Measurements on unstrained BaF2 (fluorite, Fm-3m) find an electronic permittivity of 2.157 (80 K). Measurements on unstrained BaF2 (phase not stated) find a refractive index of 1.475 (at 589 nm, 8-coordinate polymorph). BaF2 [Fm-3m] (on the lattice of SrF2) was studied in DFT (PBEsol), where its direction-averaged optical dielectric constant equals 2.638, its long-wavelength refractive index n∞ averaged over polarisation directions equals 1.624 and its linear birefringence (e-ray index minus o-ray index) equals 0.000.
Experiment gives SnS (Pnma) a refractive index of 3.6 (single crystal, doped, infrared reflectivity). Experiment gives unstrained SnS (Pnma) an electronic permittivity of 14 (single crystal, along c, 300 K, oscillator fit to polarised far-infrared reflectivity). orthorhombic tin(II) sulfide [Pnma, #62] (-1.6% biaxial strain in the (010) plane) was studied in DFT (PBEsol) (remark: doubtful), where its direction-averaged optical dielectric constant equals 20.48 and its long-wavelength refractive index n∞ averaged over polarisation directions equals 4.526.
When Y2O3 (Ia-3) is measured, the electronic permittivity is 3.7 (from n squared) and the refractive index is 1.915 (single crystal, at 570 nm, 300 K). A-type Y2O3 [P-3m1] was studied in DFT-LDA, where its direction-averaged optical dielectric constant equals 4.483, its long-wavelength refractive index n∞ averaged over polarisation directions equals 2.117 and its linear birefringence (e-ray index minus o-ray index) equals -0.042.
In the lab, LiOH (P4/nmm) shows a refractive index of 1.464 (at 589 nm). monoclinic anhydrous lithium hydroxide [P2_1/m, #11] was studied in DFT-LDA, where its direction-averaged optical dielectric constant equals 2.724 and its long-wavelength refractive index n∞ averaged over polarisation directions equals 1.651.
rhombohedral HO3Ta [R-3c, #167] was studied in r2SCAN meta-GGA, where its direction-averaged optical dielectric constant equals 5.977, its long-wavelength refractive index n∞ averaged over polarisation directions equals 2.445 and its linear birefringence (e-ray index minus o-ray index) equals -0.038.
cubic strontium hafnium oxide [Pm-3m, #221] (on the lattice of SrTiO3) was studied in DFT (PBE), where its direction-averaged optical dielectric constant equals 4.380, its long-wavelength refractive index n∞ averaged over polarisation directions equals 2.093 and its linear birefringence (e-ray index minus o-ray index) equals 0.000.
Within DFT (PBEsol), trigonal PbSeTeZn [P3m1, #156] (remark: doubtful) is found to have a direction-averaged optical dielectric constant of 9.761 and a long-wavelength refractive index n∞ averaged over polarisation directions of 3.124.
As measured, CsCl (Pm-3m) has an electronic permittivity of 2.62 (optical frequencies). Within DFT (PBEsol), cubic caesium chloride [F-43m, #216] is found to have a direction-averaged optical dielectric constant of 2.025.
trigonal indium yttrium aluminum nitride In2YAlN4 [P3m1, #156] was studied in DFT (PBE) (remark: doubtful), where its direction-averaged optical dielectric constant equals 7.602.
Within DFT (PBE), Tl2InGaSe4 [I-42m] (+4.5% uniaxial strain along [001]) (remark: doubtful) is found to have a direction-averaged optical dielectric constant of 8.930 and a long-wavelength refractive index n∞ averaged over polarisation directions of 2.988.
Measurements on AlP (F-43m) at ambient pressure find a refractive index of 3.03 (near the band-gap wavelength). Measurements on AlP (zinc-blende, F-43m) at ambient pressure find an electronic permittivity of 7.5. zinc-blende AlP [F-43m] (at 6 GPa) was studied in RPBE+D3, where its direction-averaged optical dielectric constant equals 7.924, its long-wavelength refractive index n∞ averaged over polarisation directions equals 2.815 and its linear birefringence (e-ray index minus o-ray index) equals 0.000.
In3AlP4 [R3m] (-2% biaxial strain in the (0001) plane) was studied in DFT (PBEsol) (remark: doubtful), where its direction-averaged optical dielectric constant equals 10.26 and its long-wavelength refractive index n∞ averaged over polarisation directions equals 3.204.
In the lab, GaP (F-43m) shows an electronic permittivity of 9.11 (zincblende, 300 K, derived from refractive index data) and a refractive index of 3.3 (at 650 nm). Within DFT (PBEsol), zinc-blende GaP [F-43m] is found to have a direction-averaged optical dielectric constant of 10.67, a long-wavelength refractive index n∞ averaged over polarisation directions of 3.267 and a linear birefringence (e-ray index minus o-ray index) of 0.000.
Within PBE+D3(BJ), ZrPtS4 [P2/m] (remark: doubtful) is found to have a direction-averaged optical dielectric constant of 13.85 and a long-wavelength refractive index n∞ averaged over polarisation directions of 3.722.
zinc-blende beryllium sulphide [F-43m, #216] (-3% uniaxial strain along [001]) was studied in PBEsol+D3(BJ)-ATM, where its direction-averaged optical dielectric constant equals 5.457, its long-wavelength refractive index n∞ averaged over polarisation directions equals 2.336 and its linear birefringence (e-ray index minus o-ray index) equals -0.028.
Within DFT (PBEsol), tetragonal BaCuFTe [P4/nmm, #129] (remark: doubtful) is found to have a direction-averaged optical dielectric constant of 7.275 and a long-wavelength refractive index n∞ averaged over polarisation directions of 2.697.